We ran r²SCAN+rVV10 on hexagonal La2Th5Si12 (space group P6/mmm) and found that its magnetization M is 0.0 Bohr magnetons per atom.
We ran PBE on tetragonal BaMgSi (space group P4/nmm) and found that its atomic volume is 28 Å³/atom. In experiments on it, the volume is 27.88 Å³/atom (diffraction).
We ran our DFT code (rVV10) on Mg2(terephthalate)(terephthalate)(tetrazine) and found that its CF4 binding energy is 25.0 kJ mol⁻¹, its CHF3 binding energy is 42.0 kJ mol⁻¹, its diameter of the largest included sphere (D_i) is 9.62 angstrom and its limiting pore diameter is 7.3 angstrom.
When cubic Pt2Be (space group Fm-3m) is calculated with PBE, the E_f is -0.5 eV per atom.
We ran r²SCAN on B1 barium monosulfide (gap: HSE06, wavelength: 589, thickness: 500) and found that its calculated Kane energy parameter of the lowest vertical band-to-band transition is 2.25 eV.
When carbon-doped Al22Ga24In2N48 subjected to +0.6% strain is calculated with HSE (32% exact exchange), the formation energy ΔE_f from strain-free parent binaries is 27 meV per cation.
When NaCl-type cerium(III) nitride is calculated with HSE06, the calculated E_gap is 0.0 eV. Measurements on it find a band gap of 0 eV (a metal, no gap).
We ran r²SCAN+U on K2Cr2O7 (space group C2/c) and found that its E_f is -1.9 eV per atom. When K2Cr2O7 (P-1) is measured, the formation enthalpy is -2061.5 kJ/mol (298.15 K).
We ran PySCF (B3LYP, small basis) on SiMe2(NMe2)2, 280 °C and found that its energy of reaction on the oxide is -0.76 eV, its log₁₀ of the oxide selectivity S_oxide is 9.25 and its log10 of the fractional coverage of the slower surface is -8.77.
When Sb in Cu at 300 °C is calculated with VASP (PBE), the E_bind(sol–vac) is 0.511 eV, the relaxation volume per solute atom is 12.3 Å3, the attempt frequency ν_0 is 3.14 THz and the log₁₀ D_solute (cm²/s) is -14.34.
We ran r²SCAN+rVV10 on BaPtGe (space group P213) and found that its atomic volume is 26 Å³/atom. In experiments on it, the volume is 25.59 Å³/atom (diffraction).
We ran a hybrid's calculation of manganese's light (HSE06 ΔSCF on r²SCAN+U's structure, scaled to measurement) on orthorhombic BaZnCl4 (space group Pbcn) and found that its E_em(Mn²⁺) is 1.99 eV.
When a (101) slab of orthorhombic TbNiGe (space group Pnma) (NM calculation) is calculated with r²SCAN, the surface energy is 1.1 J m-2.
We ran VASP (PBE, half hole) on the HO–Si–CH2–Si–NH2 surface dimer under +1% strain and found that its core-level shift (CLS) of N 1s is 0.53 eV and its right-atom Si 2p BE shift is 1.03 eV.
We ran VASP (PBEsol with hybrid band edges) on CdTe-based alloy (CdSe fraction: 20%, dopant: P, doping level: 10^18.5/cm³, growth temp.: 1000 °C, anion share: 0.3) (remark: in holes, at the solubility limit) and found that its log₁₀(doping limit/cm⁻³) is 17.24.
When selenium in Al44Ga4N48 is calculated with HSE (32% exact exchange), the formation energy ΔE_f from strain-free parent binaries is 3 meV per cation.